{"formula": "Ti2CN", "sg": "#166", "xc": "r²SCAN", "V/N [Å^3/atom]": 9.8}
{"formula": "Th2Cu", "sg": "#140", "xc": "SevenNet-0 (machine-learned potential)", "V/N [Å^3/atom]": 25.6, "lab value": "volume = 26.00 Å³/atom (diffraction)"}
{"formula": "LiAuSn2", "sg": "P-3m1", "xc": "PET-OMAD-S (machine-learned potential)", "V/N [Å^3/atom]": 22.0}
{"formula": "CdHgZn3S5", "sg": "#160", "xc": "PET-OMAD-S (machine-learned potential)", "V/N [Å^3/atom]": 21.4}
{"formula": "Sc2Si3N4O3", "sg": "#113", "xc": "GGA-PBEsol", "V/N [Å^3/atom]": 10.9}
{"formula": "Sr2TiSnO6", "sg": "#123", "xc": "rigid-ion Morse (force field)", "V/N [Å^3/atom]": 12.8}
{"formula": "WMoSe4", "sg": "#51", "xc": "PET-MAD-S 1.6+D3(BJ) (machine-learned potential)", "V/N [Å^3/atom]": 20.8}
{"formula": "TaSnS4", "sg": "P2/m", "xc": "rev-vdW-DF2", "V/N [Å^3/atom]": 22.0}
{"formula": "RuIrSi4", "sg": "#166", "xc": "GGA-PBEsol", "V/N [Å^3/atom]": 15.0}
{"formula": "zinc blende AlP", "xc": "GGA-PBEsol", "V/N [Å^3/atom]": 20.5}
{"formula": "ScInGaN3", "sg": "P21/m", "xc": "MACE-MPA-0+D3(BJ) (machine-learned potential)", "V/N [Å^3/atom]": 11.1}
{"formula": "Ag6AsNO8", "sg": "#195", "xc": "SevenNet-0 (machine-learned potential)", "V/N [Å^3/atom]": 14.4}
{"formula": "Li3Al2GaS6", "sg": "#5", "xc": "PBE+D3(BJ)", "V/N [Å^3/atom]": 18.5}
{"formula": "Ti2Mo2CN", "sg": "#119", "xc": "GGA-PBEsol", "V/N [Å^3/atom]": 12.4}
{"formula": "Ba2ZrTiO6", "sg": "#225", "xc": "GGA-PBE", "V/N [Å^3/atom]": 14.0}
{"formula": "Cs2RbTaO8", "sg": "#121", "xc": "MACE-MPA-0 (machine-learned potential)", "V/N [Å^3/atom]": 19.5}
{"formula": "fluorite CdF2", "sg": "Fm-3m", "xc": "r²SCAN", "V/N [Å^3/atom]": 13.0, "lab value": "volume = 13.03 Å³/atom (diffraction)"}
{"formula": "RbTiPBr2", "sg": "#187", "xc": "PET-OMat-S (machine-learned potential)", "V/N [Å^3/atom]": 30.4}
{"formula": "cubic Heusler Mn3Ge", "xc": "GGA-PBEsol", "remark": "doubtful", "V/N [Å^3/atom]": 11.4}
{"formula": "In3Ga2Sb5", "sg": "#5", "xc": "SevenNet-l3i5 (machine-learned potential)", "V/N [Å^3/atom]": 33.7}
{"formula": "L12 TaCo3", "xc": "GGA-PBE", "V/N [Å^3/atom]": 12.1, "lab value": "volume = 12.36 Å³/atom (diffraction)"}
{"formula": "AlAg", "sg": "P4/mmm", "xc": "GGA-PBE", "V/N [Å^3/atom]": 17.0, "lab value": "AlAg (R-3m): volume = 17.18 Å³/atom (diffraction)"}
{"formula": "MoPb2", "sg": "#180", "xc": "GGA-PBEsol", "V/N [Å^3/atom]": 21.5}
{"formula": "ScAlIn2O6", "sg": "#146", "xc": "GGA-PBEsol", "V/N [Å^3/atom]": 11.3}
{"formula": "HfZrTi2O8", "sg": "#44", "xc": "GGA-PBEsol", "V/N [Å^3/atom]": 11.4}
{"formula": "Bi4P4TeS5", "sg": "#10", "xc": "AM05", "V/N [Å^3/atom]": 24.8}
{"formula": "CdZnTe2", "sg": "#156", "xc": "bond-order (force field)", "V/N [Å^3/atom]": 30.7}
{"formula": "low quartz (SiO2)", "xc": "SevenNet-l3i5+D3(BJ) (machine-learned potential)", "V/N [Å^3/atom]": 12.6, "lab value": "volume = 13.03 Å³/atom (diffraction)"}
{"formula": "SnPbSe2", "sg": "#123", "xc": "GGA-PBEsol", "V/N [Å^3/atom]": 27.2}
{"formula": "CdNiSe2", "sg": "#160", "xc": "PET-OMat-S (machine-learned potential)", "V/N [Å^3/atom]": 23.8}
{"formula": "InAlO3", "sg": "#161", "xc": "AM05", "V/N [Å^3/atom]": 10.3}
{"formula": "Li2ZnSiGeO6", "sg": "#3", "xc": "GGA-PBE", "V/N [Å^3/atom]": 13.7}